Crystal	Space group	Case	observed	Method	Remark	Result
magnesium iodide (MgI2)	R-3m	(0001) plane strained biaxially by -2.4%	-	GW (G0W0 from PBE)	-	calculated smallest direct gap 5.293 eV
lanthanum bismuth scandium oxide (LaBiSc2O6)	P-3m1	lattice fixed to that of LaYSc2O6	-	r²SCAN	-	hole mass (harmonic mean over directions) 1.490 m_e
Ag4GeSiSb4	Amm2	-	-	PBEsol	-	density 7.335 g/cm³; mean distance to the nearest neighbour 2.643 Å; lattice constant b 3.098 Å; lattice constant c 11.69 Å; mean distance from the Ag site to its first shell of neighbours 2.919 Å
GeZrO3	Amm2	-	-	PBEsol	-	volume 14.2 Å³ per atom
beta-GaAlO3	-	(010) plane strained biaxially by +2.4%	GaAlO3 (alloy, R-3c): band gap = 6.45 eV (film, XPS energy-loss onset)	HSE06@PBE	-	calculated band gap 4.53 eV
ScGaN2	P-3m1	on the lattice of ScAlN2	-	PBE	-	mean distance to the nearest neighbour 2.147 Å; mean distance from the Ga site to its 6 nearest neighbours 2.125 Å
WReO6	P4/mmm	-1.2% biaxial strain in the (001) plane	-	SevenNet-0 (machine-learned potential)	-	energy relative to the unstrained cell 8.411 meV/atom; mean in-plane stress, positive in tension -8.284 GPa
Pb2SSe	P4/nmm	(001) plane strained biaxially by +1.5%, remaining dimensions unchanged	unstrained PbS0.5Se0.5 (alloy, Fm-3m): band gap = 0.33 eV (300 K)	HSE06	-	calculated smallest direct gap 0.955 eV
Ta2NbC3	P-62m	-	-	PET-OMat-S (machine-learned potential)	-	formation energy -0.20 eV per atom
HfSSe	P3m1	-	HfSSe (CdI2 type, P-3m1): electronic permittivity = 9.8 (in the basal plane, 298 K, infrared reflectance)	PBE+D3(BJ)	-	lowest optical phonon at the zone centre (negative if imaginary) 108.5 cm⁻¹; mean electronic relative permittivity 11.02
Pb3CdTe4	R-3m	-	-	PET-OMat-S (machine-learned potential)	without LO-TO splitting	highest zone-center phonon 119 cm⁻¹
magnesium cadmium zinc oxide (Mg6CdZnO8)	P2/m	(010) plane strained biaxially by +0.5%	-	r²SCAN	-	volume 9.9 Å³ per atom
intermetallic Mn2AgZn	P4/mmm	-	-	PBE	doubtful: it includes the strain energy of another functional's geometry	formation energy 0.18 eV per atom
S	P3121	-	S (Fddd): highest zone-centre phonon = 477 cm⁻¹ (the highest of the modes with A_g symmetry, below 20 K, by vibrational spectroscopy)	SevenNet-l3i5 (machine-learned potential)	doubtful: it relaxed to a cell whose proportions differ from the given one's by over 8%; without LO-TO splitting	highest zone-center phonon 456 cm⁻¹
Hf2GeSiO8	I-4	-	-	PBEsol	-	volume 10.0 Å³ per atom
GeSi9	Cm	-	-	optB88-vdW	doubtful: it includes the strain energy of another functional's geometry	formation energy 0.01 eV per atom
bismuth fluoride (BiF3)	Fm-3m	starting from the P-43m structure	formation enthalpy = -904 kJ/mol (cubic)	PBEsol	-	formation energy -2.20 eV per atom
2H-TaS2	-	-	-	PBE+D3(BJ)	-	lowest optical phonon at the zone centre (negative if imaginary) 30.97 cm⁻¹
Nb8C3N5	Pmmm	-	-	PET-MAD-S 1.6 (machine-learned potential)	without LO-TO splitting	highest zone-center phonon 642 cm⁻¹
cubic perovskite BaTiO3	-	-	BaTiO3 (P4mm): highest zone-centre phonon = 515 cm⁻¹ (single crystal, Raman)	PBEsol	without LO-TO splitting	highest zone-center phonon 467 cm⁻¹
cesium sodium copper sulfide (CsNa2CuS2)	P4mm	-	-	PBEsol	-	density 3.070 g/cm³; mean distance to the nearest neighbour 2.565 Å; lattice constant a 4.902 Å; lattice constant c 6.901 Å; mean distance from the S site to its first shell of neighbours 2.559 Å
indium gallium aluminum phosphide (In2Ga2AlP5)	F222	-	-	GFN1-xTB (tight binding)	-	energy relative to the Imm2 order -11.59 meV/atom
Ta6TiSiC4	P-6m2	-	-	MACE-MPA-0 (machine-learned potential)	-	elastic constant C44 92.45 GPa
Si4C3Ge	P3m1	-	-	rev-vdW-DF2	-	volume 13.4 Å³ per atom